Calculated properties

CaTiCd4Sb4 (P2/m) by LDA -> magnetic moment per atom 0.17 μB/atom
Ge3Si (P-3m1), +0.8% uniaxial strain along [0001] by RPBE -> ΔE vs. the undeformed cell 0.657 meV per atom, uniaxial tensile stress (negative in compression) 1.074 GPa
Ga₂AlN₃ (#71), under uniaxial strain of -1% in the [001] direction by r2SCAN -> longest center-to-vertex distance in the N coordination polyhedron 2.107 Å, average lateral strain 0.206 %
cubic zinc monoselenide by TPSS -> V/N 23.1 Å^3/atom; vs measured: volume 22.55 Å³/atom (diffraction)
ordered Ga₀.₅Al₀.₅P (#156), at the lattice parameters of GaAlAs₂ by PBEsol -> arithmetic mean of the Voigt and Reuss shear moduli 44.08 GPa, E_Hill 101.9 GPa, stiffness matrix element C11 113.1 GPa, stiffness matrix element C12 22.29 GPa, stiffness matrix element C13 11.65 GPa
PbHfO₂S (#123), at a pressure of 12 GPa by HSE06@PBE -> calculated smallest valence-to-conduction band gap at the same k-point 1.908 eV
Al₆N₅P (#156) by r2SCAN -> mass density 3.108 g/cm^3, average nearest-neighbor distance 1.925 Å, unit cell dimension a 3.208 Å, lattice parameter c 15.76 Å, average distance from the Al site to its first coordination shell 1.923 Å
In₃SbP₂ (#119), -1.5% (110) biaxial strain by LDA+SOC (remark: without LO-TO splitting) -> highest Γ-point phonon frequency 312 cm-1; vs measured: In3SbP2 (alloy, F-43m): highest zone-centre phonon 295 cm⁻¹ (film, room-temperature Raman scattering)
HfMoSi (#62) by PBEsol -> V/N 16.2 Å^3/atom
K4Br3Cl (Im-3m) by PBEsol -> CBM effective mass 0.34 m_e
TiRu₃Al₆ (#38), at a pressure of 5 GPa by PBEsol -> V/N 13.6 Å^3/atom
GaSc₂In₂N₅ (#160) by revPBE -> calculated band gap 1.64 eV
α-Sn (Fd-3m), -0.5% biaxial strain in the (111) plane by GFN1-xTB (tight binding) -> ΔE vs. the undeformed cell 0.561 meV per atom, ⟨σ∥⟩ (tension positive) -0.510 GPa
Ti3VO8 (P63mc) by r2SCAN (remark: doubtful: it includes the strain energy of another functional's geometry) -> E_rel vs. Cmmm (form 1) 109.7 meV per atom
wurtzite indium monoantimonide (#186), -0.5% (11-20) biaxial strain by PBE -> V/N 36.3 Å^3/atom; vs measured: unstrained InSb (F-43m): volume 34.12 Å³/atom (diffraction)
τ-Hf₂Co₂₁B₆ by PBE -> magnetic moment per atom 0.68 μB/atom